First-principles data

## Mg2Pd3Sb (C2/m)
SOGGA11 results
electronic density of states near the Fermi level (within about 0.4 eV): 0.364 states/eV per atom

## monoclinic Ba₄Cd₂BiAsSb₂ (Pm)
PET-MAD-S 1.6 (machine-learned potential) results
lowest zone-centre optic mode frequency (negative when imaginary): 43.14 cm⁻¹

## 4H-SnS2 (P63mc), -3.6% uniaxial strain along [11-20], other dimensions held
r²SCAN+D3(BJ) results
E_strain: 14.16 meV/atom
stress along the uniaxial loading direction (positive for tension): -5.631 GPa

## tetragonal Nb₂Pt (I4/mcm)
HSE06 hybrid DFT results
lowest zone-centre optic mode frequency (negative when imaginary): 99.18 cm⁻¹

## monoclinic Cu₂CrScO₄ (P2/m), in the Cu₂CrGaO₄ lattice
AM05+U results
total magnetic moment per atom: 0.00 Bohr magnetons per atom

## rhombohedral ordered ZnGa₁.₅Al₀.₅O₄ (R3̄m), ε_biax = +3% in the (0001) plane
r2SCAN meta-GGA results
calculated direct gap Eg,dir: 3.139 eV

## orthorhombic Ga₃NP₂ (Imm2)
r2SCAN meta-GGA results
cell volume per atom: 16.9 Å3/atom

## γ-TiAl
RPA@r²SCAN results
formation energy: -0.41 eV atom⁻¹
measured: formation enthalpy = -72.7 kJ/mol